Calculated properties

monoclinic NaFeO2 (sodium ferrite) (space group C2/m), +1.5% biaxial strain in the (001) plane; PBE; largest spin moment on one atom: 3.813 μB; energy relative to the unstrained cell: 3.880 meV/atom; mean in-plane stress, positive in tension: 4.012 GPa [lab value: unstrained NaFeO2 (β, Pna21): ordered moment = 4.2 μB (for Fe, 290 K)]
orthorhombic CrFO3V (space group Cmcm); PBE+U; largest spin moment on one atom: 2.940 μB
monoclinic As2FeO8Sr2 (space group C2/m); PBE+U; largest spin moment on one atom: 3.750 μB
tetragonal Ca3Mn4Pb4 (space group I-42m); PBE; largest spin moment on one atom: 2.730 μB
cubic perovskite BaRuO3 (space group Pm-3m); HSEsol; largest spin moment on one atom: 1.501 μB
trigonal Au2NaO12V6 (space group P-3); PBE+U; largest spin moment on one atom: 1.670 μB
monoclinic CdMnSe2 (space group Pm); rSCAN; largest spin moment on one atom: 4.280 μB
orthorhombic FeO5Sr2V (space group Fmm2); r2SCAN; largest spin moment on one atom: 3.910 μB
elpasolite F6FeNaRb2; r2SCAN; largest spin moment on one atom: 4.280 μB
orthorhombic MgMn2O4 (magnesium manganite) (space group Cmc21); PBE; largest spin moment on one atom: 3.056 μB
FePb2TaO6 (space group Fm-3m); r2SCAN (remark: not the ground state); largest spin moment on one atom: 4.152 μB [lab value: FePb2TaO6 (alloy, R3m): ordered moment = 3.08 μB (for Fe, 10 K, neutron powder diffraction)]
monoclinic CoP2O6 (cobalt metaphosphate) (space group C2/c); PBE; largest spin moment on one atom: 2.551 μB
cubic BMo3Ni3 (space group Fd-3m); PBE; largest spin moment on one atom: 0.000 μB
tetragonal CoFe7Ni5Pd (space group P4mm); PBEsol; largest spin moment on one atom: 2.656 μB
monoclinic NiO5PSr (space group C2); r2SCAN; largest spin moment on one atom: 1.840 μB
Fe2Ge3 (space group P-4c2), on the lattice of Ru2Ge3; LDA; largest spin moment on one atom: 0.174 μB
monoclinic F2FeO2Sb (space group C2/c), at 6 GPa; PBEsol (remark: doubtful: the result may have an error that comes from the set-up or the analysis); largest spin moment on one atom: 3.660 μB
Na3Li3MnO4 (space group P63mc); r2SCAN; largest spin moment on one atom: 4.330 μB
LiFeS2O8 (space group C2/m), +0.75% biaxial strain in the (100) plane; PBEsol; largest spin moment on one atom: 3.789 μB; energy relative to the unstrained cell: 0.318 meV/atom; mean in-plane stress, positive in tension: 0.606 GPa [lab value: unstrained LiFeS2O8 (P21/c): ordered moment = 4.33 μB (for Fe, 1.85 K, neutron powder diffraction)]
Pb3Mn2O6 (space group R-3c); PBE+U; largest spin moment on one atom: 4.550 μB
rhombohedral bismuth ferrite (space group R3c), -3% biaxial strain in the (10-10) plane; MS2 (remark: not the ground state); largest spin moment on one atom: 0.891 μB [lab value: unstrained BiFeO3 (rhombohedrally distorted perovskite, R3c): ordered moment = 4.11 μB (single crystal, for Fe)]
cubic CrNbO6PbSr (space group F-43m); PBE0; largest spin moment on one atom: 2.806 μB
CeRuPO (space group P4/nmm), at 20 GPa; PBEsol; largest spin moment on one atom: 0.000 μB
monoclinic O8Ti3V (space group C2/m), -1.5% uniaxial strain along [010]; PBEsol; largest spin moment on one atom: 0.655 μB; energy relative to the unstrained cell: 2.797 meV/atom; uniaxial stress, positive in tension: -5.921 GPa